Computed values

We ran MACE-MPA-0 (machine-learned potential) on Co1 Rh2 Zn1 (P4/mmm) and found that its bulk elastic modulus is 187 GPa. When F6 Sr1 Zn2 (P-31m) (-1% axial strain in the [1-100] direction) is calculated with r²SCAN, the a-axis length is 5.274 Å, the c is 5.235 Å, the mass density is 4.346 g/cm3, the average nearest-neighbor distance is 2.071 Å, the distance from fluorine to the closest atom in its first coordination shell is 2.024 Å and the longest F bond length in the first coordination shell is 2.033 Å. When Au1 Cu2 S4 Sb1 (I-42m) (+1% axial strain in the [001] direction) is calculated with r²SCAN (remark: doubtful: the cell may not be fully relaxed; without LO-TO splitting), the highest-frequency Γ mode without LO–TO splitting is 319 cm-1. When Na2MgCl4 (Cmmm) is calculated with r²SCAN, the frequency of the lowest Γ-point optical mode (negative values denote imaginary frequencies) is 88.88 cm-1, the ε∞ (isotropic average) is 2.390 and the long-wavelength refractive index n∞ averaged over polarisation directions is 1.546. Experimentally, Na2MgCl4 (Pbam) has a refractive index of 1.6 (at 589 nm, greatest principal value). When MgCu2SiSe4 (I-42m) is calculated with BEEF-vdW, the heat of formation is -0.5 eV/atom. When Ge1 Mg6 O8 (Fm-3m) ((001)-plane biaxial strain: -1.5%) is calculated with r²SCAN, the calculated bandgap energy is 5.2 eV. When L10 PtMn ((110)-plane biaxial strain: +0.75%) is calculated with r²SCAN, the a-axis length is 2.840 Å, the c is 3.689 Å, the mass density is 13.95 g/cm3, the average nearest-neighbor distance is 2.716 Å, the distance from platinum to the closest atom in its first coordination shell is 2.716 Å and the longest Pt bond length in the first coordination shell is 2.840 Å. Experimentally, unstrained PtMn (P4/mmm) has a = 2.726, c = 3.712 Å (diffraction). We ran GGA-PBEsol on NaLiRb2S2 (C2) and found that its heat of formation is -1.0 eV/atom. When Hf2 N6 Ta1 V3 (R32) is calculated with GGA-PBEsol, the density of states within about 0.4 eV of the Fermi energy is 0.432 states/eV per atom, the G_Hill is 171.2 GPa, the Young's modulus (Voigt–Reuss–Hill average) is 434.1 GPa, the elastic stiffness c11 is 547.4 GPa, the elastic stiffness c12 is 184.0 GPa and the elastic stiffness c13 is 175.7 GPa. We ran MS2 on SrAl2O4 (P6322) and found that its calculated bandgap energy is 3.8 eV. Experimentally, SrAl2O4 (P21) has a band gap of 6.5 eV. When Au1 La2 Si1 (Amm2) is calculated with PBEsol+D3(BJ), the average volume per atom is 25 Å^3/atom. We ran GGA-PBEsol on Ge2 Hf1 V2 Zr1 (I4mm) and found that its bulk elastic modulus is 163 GPa. When Bi1 Sn1 Te3 (R-3) is calculated with HSE06+D3(BJ), the calculated bandgap energy is 0.5 eV. When CsK2AgO2 (I4/mmm) is calculated with r²SCAN, the frequency of the lowest Γ-point optical mode (negative values denote imaginary frequencies) is 58.73 cm-1, the mean phonon thermal conductivity κph at a temperature of 300 K is 1.090 W/(m K), the 300 K lattice thermal conductivity (LTC) transverse to the c axis is 1.089 W/(m K), the lattice contribution to the c-axis thermal conductivity at 300 K is 1.092 W/(m K) and the isotropic average of the lattice thermal conductivity tensor at 300 K in the absence of isotopic disorder is 1.093 W/(m K). When La2 N1 O2 P1 Pd2 (P4mm) is calculated with SevenNet-0 (machine-learned potential) (remark: doubtful: it relaxed to a cell whose proportions differ from the given one's by over 8%), the average volume per atom is 17 Å^3/atom. We ran GGA-PBEsol on InB2N2P (I-4m2) and found that its G_Hill is 117.8 GPa, its Young's modulus (Voigt–Reuss–Hill average) is 292.4 GPa, its elastic stiffness c11 is 360.5 GPa, its elastic stiffness c12 is 49.92 GPa, its elastic stiffness c13 is 127.9 GPa and its elastic stiffness c33 is 380.7 GPa. We ran SCAN on Ba1 Ca1 Ge2 O6 (Fm-3m) (in the unit cell of BaSrGe2O6) (remark: doubtful: the gap is so narrow that the bands may be crossed or inverted) and found that its calculated bandgap energy is 0.1 eV. When Ge3 Se8 Sn1 (P-4) is calculated with HSE, the calculated min. direct gap is 2.306 eV. We ran rVV10 on Ga5 In1 S1 Se5 (Cm) and found that its average volume per atom is 26 Å^3/atom. We ran PBEsol+D3(BJ) on O6 Se1 Sr2 Zn1 (Fm-3m) and found that its average volume per atom is 11 Å^3/atom. We ran r²SCAN on Cd2 S3 Se1 Zn2 (C2) and found that its calculated bandgap energy is 1.8 eV. We ran r2SCAN+rVV10 on Hf3 S2 Se3 Te1 (P1) and found that its a-axis length is 6.485 Å, its b-axis lattice constant is 6.486 Å, its c is 7.309 Å, its mass density is 6.933 g/cm3 and its average nearest-neighbor distance is 2.617 Å. We ran revPBE0 on zincblende zinc selenide (F-43m) ((110)-plane biaxial strain: -1%) and found that its calculated min. direct gap is 3.187 eV. When unstrained ZnSe (sphalerite, F-43m) is measured, the band gap is 2.58 eV (at Γ). We ran PET-MAD-S 1.6 (machine-learned potential) on Au1 O4 Sb1 (I-4) (remark: without LO-TO splitting) and found that its highest-frequency Γ mode without LO–TO splitting is 734 cm-1.